Experiment gives In0.75Ga0.25As (alloy, F-43m) a band gap of 0.57 eV (12 K, band-to-band photoluminescence peak). According to PBEsol, ordered In0.75Ga0.25As (space group Cm, no. 8) has a computed E_gap of 0.0 eV.